{"compound": "Co1 Ta2", "space_group": "I4/mcm", "system": "[110] axis strained uniaxially by +1.5%", "method": "DFT-PBEsol", "E_strained − E_unstrained [meV per atom]": 2.086, "uniaxial tensile stress (negative in compression) [GPa]": 2.897}
{"compound": "Cs3AsO2S2", "space_group": "Imm2", "method": "DFT (LDA)", "remark": "doubtful: it includes the strain energy of another functional's geometry", "formation energy from the elements [eV/atom]": -1.43}
{"compound": "Ga2 In2 N7 Sc3", "space_group": "I4mm", "method": "DFT-r2SCAN", "formation energy from the elements [eV/atom]": -0.92}
{"compound": "H4 I4 Se1 Sn4 Te3", "space_group": "R3m", "method": "r2SCAN+rVV10", "mass density [g/cm³]": 5.561, "mean NN distance [Å]": 2.491, "unit-cell parameter a [Å]": 7.691, "unit cell dimension c [Å]": 25.33, "average Sn-site bond length (3 nearest neighbors) [Å]": 2.345}
{"compound": "Ir4 Li3 Mg1 Zn4", "space_group": "Cm", "method": "DFT-r2SCAN", "average Ir-site bond length (14 nearest neighbors) [Å]": 2.834}
{"compound": "La2 Mg5 Zn3", "space_group": "C2", "system": "lattice parameters set to La2Zn3Ag5 values", "method": "v2-sregTM", "density of states N(E) averaged over approximately EF ± 0.2 eV [states/eV per atom]": 0.669}
{"compound": "TiMoPt4", "space_group": "Pmmm", "method": "MACE-MPA-0 (machine-learned potential)", "lowest zone-centre optic mode frequency (negative when imaginary) [1/cm]": 68.34}
{"compound": "Al2 Fe7", "space_group": "P-3m1", "system": "at 5 GPa", "method": "DFT-PBEsol", "volumetric strain [%]": -2.744}
{"compound": "Nb2AuAl3", "space_group": "R-3m", "system": "on the lattice of Nb2NiAl3", "method": "DFT-PBEsol", "arithmetic mean of the Voigt and Reuss shear moduli [GPa]": 140.2, "aggregate Young's modulus Y (VRH) [GPa]": 349.5, "elastic stiffness c11 [GPa]": 384.9, "elastic stiffness c12 [GPa]": 112.0, "elastic stiffness c13 [GPa]": 152.9, "elastic stiffness c33 [GPa]": 485.6}
{"compound": "C3 S2 Ti6", "space_group": "C2/m", "system": "+2% (100) biaxial strain", "method": "HSEsol", "density of states N(E) averaged over approximately EF ± 0.4 eV [states/eV per atom]": 0.355, "E_strained − E_unstrained [meV per atom]": 9.542, "⟨σ∥⟩ (tension positive) [GPa]": 5.950}
{"compound": "Al2 Ba1 O8 Sn2", "space_group": "P-3", "method": "LAK", "hole effective mass mh* harmonically averaged over directions [m_e]": 7.556}
{"compound": "Cd2TaN3", "space_group": "C2/m", "method": "SevenNet-0 (machine-learned potential)", "lowest zone-centre optic mode frequency (negative when imaginary) [1/cm]": -72.22}
{"compound": "SnV3S5Te3", "space_group": "P3m1", "method": "rev-vdW-DF2", "density of states N(E) averaged over approximately EF ± 0.4 eV [states/eV per atom]": 0.610, "spin polarisation near the Fermi level [%]": -17.49, "highest spin magnetic moment among all atomic sites [μ_B]": 0.711}
{"compound": "Ca3In2Ge4", "space_group": "C2/m", "method": "PET-OMAD-S (machine-learned potential)", "incompressibility [GPa]": 48}
{"compound": "Bi2 Pb2 Se5", "space_group": "P-3m1", "system": "lattice parameters set to Pb2Bi2S5 values", "method": "r2SCAN-L", "density of states N(E) averaged over approximately EF ± 0.4 eV [states/eV per atom]": 0.381}
{"compound": "Co1 Fe1 Pt2", "space_group": "Pmmm", "method": "DFT-HSE06", "theoretical band gap Eg [eV]": 0.00}
{"compound": "Al2 Ge2 K1 Na1", "space_group": "P4mm", "method": "optB86b-vdW", "elastic stiffness c44 [GPa]": 13.72, "Poisson's ratio (Voigt–Reuss–Hill average)": 0.342}
{"compound": "Mo2 Se4 Sn1 Te2", "space_group": "P3m1", "method": "rev-vdW-DF2", "cell volume per atom [Å3/atom]": 24.3}
{"compound": "S1 Se1 Sn3 Te1", "space_group": "C2", "system": "C2 configuration, 71% heteroatomic pairs", "method": "r2SCAN+rVV10", "remark": "doubtful: it includes the strain energy of another functional's geometry", "formation energy from the elements [eV/atom]": -0.37}
{"compound": "dysprosium disilicate (Dy2Si2O7)", "space_group": "C2/m", "method": "DFT-PBEsol", "formation energy from the elements [eV/atom]": -3.22}
{"compound": "C4H6Cl10Ge4", "space_group": "P-1", "system": "[010] axis strained uniaxially by +0.5%", "method": "MACE-MPA-0+D3(BJ) (machine-learned potential)", "E_strained − E_unstrained [meV per atom]": 0.001, "uniaxial tensile stress (negative in compression) [GPa]": 0.021}
{"compound": "Co1 Zn8", "space_group": "P-62m", "method": "DFT-PBEsol", "magnetic moment per atom [μB per atom]": 0.04}
{"compound": "BaMoS4", "space_group": "I41/a", "method": "GLLB-SC", "theoretical band gap Eg [eV]": 1.97}
{"compound": "chromium diboride (CrB2)", "space_group": "R-3m", "method": "DFT-r2SCAN", "formation energy from the elements [eV/atom]": -0.32, "experimental value": "CrB2 (P6/mmm): formation enthalpy -119 kJ/mol (at 298 K, by solute-solvent drop calorimetry)"}